PBEsol gives MgRh₂In (Cmcm) a mean atomic volume of 15.5 Å^3/atom.
HSE06 gives Mg₂CdZnSe₄ (P3m1) a mean atomic volume of 26.2 Å^3/atom.
r²SCAN predicts that Y₃Co (Pnma) has a mean atomic volume of 26.0 Å^3/atom.
PBEsol predicts that Cu₆Hf₂ZrAs₆ (P3̄1m) has a mean atomic volume of 16.7 Å^3/atom.
r²SCAN predicts that Co₃NiCu₂ (Pm) has a mean atomic volume of 11.0 Å^3/atom.
r2SCAN+rVV10 predicts that Na3Ag2AuC6 (C2/m) has a mean atomic volume of 17.7 Å^3/atom.
Measurements on CoAsS (Pca21) find a volume of 14.49 Å³/atom (diffraction). LDA predicts that CoAsS (cobalt arsenide sulfide) (P2₁3) has a mean atomic volume of 13.6 Å^3/atom.
r²SCAN predicts that Ir2CuPd (F222) has a mean atomic volume of 13.7 Å^3/atom.
MACE-MPA-0 (machine-learned potential) predicts that Ca₄IrZn (C2/c) has a mean atomic volume of 29.4 Å^3/atom.
r²SCAN gives In₃SbS₆ (P2₁/m) a mean atomic volume of 24.0 Å^3/atom.
As measured, KBF4 (Pnma) has a volume of 13.97 Å³/atom (diffraction). PBEsol gives avogadrite (potassium borofluoride) (Pnma) a mean atomic volume of 13.8 Å^3/atom.
Experimentally, Cu2ZnGeSe4 (I-42m) has a volume of 21.73 Å³/atom (diffraction). PET-MAD-S 1.6 (machine-learned potential) gives stannite CZGeSe (I4̄2m) a mean atomic volume of 21.8 Å^3/atom.
MACE-MPA-0 (machine-learned potential) predicts that CaZnSO (Pmm2) has a mean atomic volume of 17.5 Å^3/atom.
HISS+SOC predicts that YFeRuAsP (C2) has a mean atomic volume of 15.2 Å^3/atom.
PET-OMat-S (machine-learned potential) predicts that YScSi (I4/mmm) has a mean atomic volume of 22.8 Å^3/atom.
SevenNet-0 (machine-learned potential) predicts that Hf₅Ni (P2/m) has a mean atomic volume of 20.3 Å^3/atom.
SCAN gives Fe6SiSnGe (P-6) a mean atomic volume of 12.9 Å^3/atom.
PET-OMat-S (machine-learned potential) gives MgCd₂HgTe₄ (R3m) a mean atomic volume of 36.0 Å^3/atom.
MACE-MPA-0 (machine-learned potential) gives Cu2Pd8Pt (C2/m) a mean atomic volume of 14.9 Å^3/atom.
PBEsol predicts that Mn₂FePd₃Ni₃ (R32) (remark: not the ground state) has a mean atomic volume of 12.7 Å^3/atom.
In the lab, Hg2V2O7 (Pnma) shows a volume of 12.73 Å³/atom (diffraction). PBEsol gives Hg₂V₂O₇ (C2/m) a mean atomic volume of 14.6 Å^3/atom.
PBEsol predicts that CaY₄Pt₅ (P4/mmm) has a mean atomic volume of 20.6 Å^3/atom.
PET-MAD-S 1.6 (machine-learned potential) predicts that Ta2W3 (Fmmm) has a mean atomic volume of 16.7 Å^3/atom.
MACE-MPA-0 (machine-learned potential) predicts that CeHg₃ (P6₃/mmc) has a mean atomic volume of 25.7 Å^3/atom.
r2SCAN+rVV10 predicts that Co₃NiSe₂S₆ (C2/m) has a mean atomic volume of 15.8 Å^3/atom.
PET-OMat-S (machine-learned potential) predicts that Co₃Ga₂Sn₂ (C2/m) has a mean atomic volume of 15.4 Å^3/atom.
MACE-MPA-0 (machine-learned potential) gives Co₄Ni₅ (I4/mmm) a mean atomic volume of 10.9 Å^3/atom.
HSE06 predicts that KBaSb (P6₃/mmc) has a mean atomic volume of 39.0 Å^3/atom.
MACE-MPA-0 (machine-learned potential) predicts that BaMnCoP₂ (I4̄m2) has a mean atomic volume of 18.3 Å^3/atom.
SevenNet-0 (machine-learned potential) predicts that Cs₃K₂CuSb₂ (C2/m) has a mean atomic volume of 39.6 Å^3/atom.
r²SCAN gives Ta₃Mo₄ (I4/mmm) a mean atomic volume of 16.5 Å^3/atom.
rVV10 predicts that TaSn₄S₅Se₅ (Cm) has a mean atomic volume of 25.2 Å^3/atom.